CHGNet 0.3.0 (machine-learned potential) predicts that half-Heusler LuPtBi [F-43m] has an average volume per atom of 25 A^3/atom.
vdW-DF-cx gives PbZnTe2 [R-3m] an average volume per atom of 29 A^3/atom.
r2SCAN+D3(BJ) gives BN [F-43m] (at 1.5 GPa) an average volume per atom of 6 A^3/atom. Experimentally, BN (F-43m) at ambient pressure has a volume of 5.91 Å³/atom (diffraction).
PBEsol gives NbMnSi2 [Pmn21] an average volume per atom of 13 A^3/atom.
r²SCAN gives SnGe4C [P3m1] an average volume per atom of 21 A^3/atom.
PBE gives ordered Ta0.5Nb0.5Co3 [P4/mmm] (at p = 8 GPa) an average volume per atom of 12 A^3/atom.
PBEsol predicts that 3R-AgInO2 has an average volume per atom of 15 A^3/atom. In the lab, it shows a volume of 14.63 Å³/atom (diffraction).
rigid-ion Morse (force field) gives CaZnO2 [P-4m2] ((001)-plane biaxial strain: -0.75%) (remark: doubtful: it relaxed to a cell whose proportions differ from the given one's by over 8%) an average volume per atom of 13 A^3/atom.